Simulation summary

compound, space group, case, theory, remark, result, measured
Ti3CrTe6, R-3, -, AM05, -, net spin moment 0.35 μB per atom, -
SrAl2ZrO6, R32, -, DFT (r2SCAN), -, "calculated direct gap E_g,dir 3.997 eV", -
Sr6TeS4Se, C2/m, at 1.5 GPa, SCAN+rVV10, -, directionally averaged hole effective mass (harmonic mean) 0.524 m0, -
HfZrSnS3Se3, Cm, on the lattice of HfZrTiS3Se3, HSE06+D3(BJ), -, strong-absorption edge at α = 10 × 10⁴ cm⁻¹ 2.049 eV; reflectivity at 589 nm 36.69 %; refractive index at a wavelength of 589 nm 3.973; refractive index at a wavelength of 193 nm 2.733; imaginary refractive index (193 nm) 2.178, -
CsLaTa2O6, Fm-3m, -, MACE-MPA-0 (machine-learned potential), -, E_f -2.73 eV atom⁻¹, -
SrGaSiH, P3m1, "+2.4% biaxial strain in the (10-10) plane, other dimensions held", rev-vdW-DF2, doubtful, directionally averaged hole effective mass (harmonic mean) 0.696 m0, -
Hf2Co3Ni4, C2/m, -0.8% biaxial strain in the (010) plane, DFT-PBEsol, -, cell volume per atom 12.1 Å^3/atom, -
MnFe7, Im-3m, -, MEAM (force field), -, B_0 169 GPa, -
ordered HfS1.5Te0.5, P3m1, -, rev-vdW-DF2, -, electronic density of states near the Fermi level (within about 0.2 eV) 0.248 states/eV per atom, -
Pt3Sn, Pmmn, -, DFT-PBEsol, -, E_f -0.30 eV atom⁻¹, "Pt3Sn (Pm-3m): formation enthalpy -200 kJ/mol (give or take 0.022, at 298 K, by direct calorimetry)"
Kr, Fm-3m, +1% biaxial strain in the (111) plane, HSE06+D3, -, CBM effective mass 0.52 m0, "unstrained Kr (solid, Fm-3m): electron mass 0.5 m_e (from Wannier series of methyl iodide impurity, impurity absorption spectra)"
HfFeAl5, P4/mmm, -1.2% biaxial strain in the (110) plane, MACE-MPA-0 (machine-learned potential), -, cell volume per atom 15.6 Å^3/atom, -
Cs5CuO2Te, P4/mmm, -, LDA+U, doubtful, directionally averaged hole effective mass (harmonic mean) 1.796 m0, -
Fe2Al3, P-3m1, -, MACE-MPA-0 (machine-learned potential), not the ground state, cell volume per atom 14.2 Å^3/atom, -
Hf2Ir2Co2GaAl, P-4m2, -1.6% biaxial strain in the (001) plane, DFT-PBEsol, -, calculated bandgap 0.00 eV, -
POBr3, Aem2, -, r2SCAN+D3(BJ), -, E_f -1.00 eV atom⁻¹, POBr3 (Pnma): formation enthalpy -109.6 kcal/mol (298 K)
La4Ga3Sn, Pmm2, -, optPBE-vdW, -, electronic density of states near the Fermi level (within about 0.2 eV) 1.041 states/eV per atom, -
Ni7Pd2, P-62m, -, EAM (force field), -, B_0 137 GPa, -
TaNb3Co4P4, Pm, +6.75% shear strain between [100] and [001], DFT (r2SCAN), "doubtful: the average over energy may be far from the value at the Fermi level itself, and can even change the other way", electronic density of states near the Fermi level (within about 0.4 eV) 0.665 states/eV per atom, -
Pd2S3, R-3m, -, LAK, -, electronic density of states near the Fermi level (within about 0.2 eV) 0.545 states/eV per atom, -
C10H16O5, P1, at 1 GPa, HSE06+BSE, -, lowest direct exciton binding energy 1.694 eV; spectral position of the lowest-energy bright exciton 6.118 eV; refractive index at 589 nm including excitonic effects 1.697, -
U2Hf, P6/mmm, -, DFT (r2SCAN), -, E_f 0.08 eV atom⁻¹, -
ordered Ba0.25Ca0.75O, Cmmm, -, MS-PBEl, -, E_f -2.71 eV atom⁻¹, -
Mg5SeTe4, I-4, -, DFT-PBEsol, -, "D_calc 3.712 g/cm3; mean nearest-neighbour distance 2.685 Å; a-axis lattice constant 10.02 Å; c-axis lattice parameter 6.337 Å; ⟨d_NN⟩ (Mg site, 4-fold coordination) 2.746 Å", -
Ca2NiN2, I4/mmm, +3.6% shear strain between [001] and [110], hybrid DFT (HSE06), -, largest on-site spin moment 1.248 μB; E_strain 2.264 meV/atom; shearing stress 1.303 GPa, -
InAl2P2Sb, Imm2, -, DFT (LDA), -, cell volume per atom 24.0 Å^3/atom, -
Lu3CP, Cmcm, on the lattice of Sc3CP, DFT-PBEsol, -, electronic density of states near the Fermi level (within about 0.2 eV) 0.687 states/eV per atom; Voigt–Reuss–Hill shear modulus 72.39 GPa; Young's modulus (Voigt–Reuss–Hill average) 189.4 GPa; Poisson's ratio from the Hill-averaged bulk and shear moduli 0.308; polycrystalline longitudinal elastic wave velocity v_l 4.720 km/s; S-wave velocity of the polycrystalline material 2.486 km/s, -
U2Zr, P6/mmm, -, DFT (r2SCAN), -, E_f 0.12 eV atom⁻¹, -
Co3NiS6, R-3, -, BEEF-vdW, -, electronic density of states near the Fermi level (within about 0.2 eV) 0.582 states/eV per atom, -
K3TeO3F3, R3, "+3% biaxial strain in the (0001) plane, other dimensions held", hybrid DFT (HSE06), doubtful: two programs disagree under PBEsol, E_strain 7.393 meV/atom, -
InAl4P2As3, I-4m2, -, r2SCANh+SOC, -, calculated bandgap 2.01 eV, -
NbW3SSe7, P3m1, -, r2SCAN+D3(BJ), -, "D_calc 8.290 g/cm3; mean nearest-neighbour distance 2.526 Å; a-axis lattice constant 3.319 Å; c-axis lattice parameter 25.81 Å; ⟨d_NN⟩ (Nb site, 6-fold coordination) 2.568 Å", -